formula; symmetry; system; functional; result; experiment
CdGaON; Pca2₁; -; r2SCAN+rVV10; K0 152 GPa; -
beta-Si3N4; P63/m; (12-30) surface; r2SCAN+rVV10; E_surf 2.64 J/m^2; Si3N4 (phase not stated): mean surface energy = 1.8 J/m² (clean powder)
Lu₂UO₆; P321; -; r²SCAN; volume per atom 14.1 Å³/atom; -
orthorhombic cupric sulfide; Cmcm; -; anisotropic Eliashberg theory in PBEsol; anisotropic Eliashberg Tc 0.0 K; superconducting temperature = 1.6 K
Sc₅Ge₃; P6₃/mcm; -; r²SCAN; "λ⟨ω²⟩ (r2SCAN, with any SOC correction) 122 meV²; logarithmic average phonon frequency ω_log 20.1 meV"; -
YPt₂Ge; Pnma; -; r²SCAN; "shear modulus G 52 GPa; Young's modulus 139 GPa"; -
Tl₄Pb₄Sn; I4/mmm; -; r2SCAN+rVV10; formation enthalpy 0.00 eV per atom; -
B₂F₄ (tetrafluorodiborane); P2₁/c; -; HSE; calculated band gap 6.76 eV; -
Sc₅P₂S₄; C2/m; -; r²SCAN; "shear modulus G 59 GPa; Young's modulus 144 GPa"; -
PdAu₂Pb₂; C2/c; -; r²SCAN; "density ρ 14.14 g/cm3; energy above the convex hull of competing phases 26 meV/atom; atomisation energy per atom 3.45 eV per atom; DOS at EF 0.35 per eV per atom"; -
MnPt₇; Fm3̄m; (331) surface; r²SCAN; E_surf 1.99 J/m^2; -
RuIn₂Sn₂; C2/m; -; r2SCAN+rVV10, with independent particles; "extinction coefficient k of the film at 193 nm 2.34; optical constant n of the film at a wavelength of 193 nm 0.96"; -
Hg2BeTe3; Cmc21; -; DD-RSH-CAM with spin-orbit coupling; calculated band gap 1.08 eV; -
Ba₂HgI₆; P2₁/c; -; HSE; calculated band gap 2.61 eV; -
Ag₃Pb₂Cl₇; Cm; -; r2SCAN+rVV10; total magnetic moment per atom 0.00 μB/atom; -
Sc₅S₆; C2/m; -; r²SCAN; "line resistivity at 8 nm linewidth and 300 K (square cross-section, r2SCAN with any spin-orbit coupling correction) 42.0 μΩ-cm; Drude relaxation time at 300 K (r2SCAN, with any spin-orbit correction) 9.5 fs; Ziman resistivity ρe-ph at T = 77 K 3.02 μΩ-cm; plasma frequency (r2SCAN, with any SOC correction) 4.23 eV; r2SCAN phonon-limited temperature coefficient of resistivity α at 300 K with any correction for spin-orbit coupling 0.388 % per K; r2SCAN electrical resistivity anisotropy ratio (max/min, including any SOC correction) 1.47"; -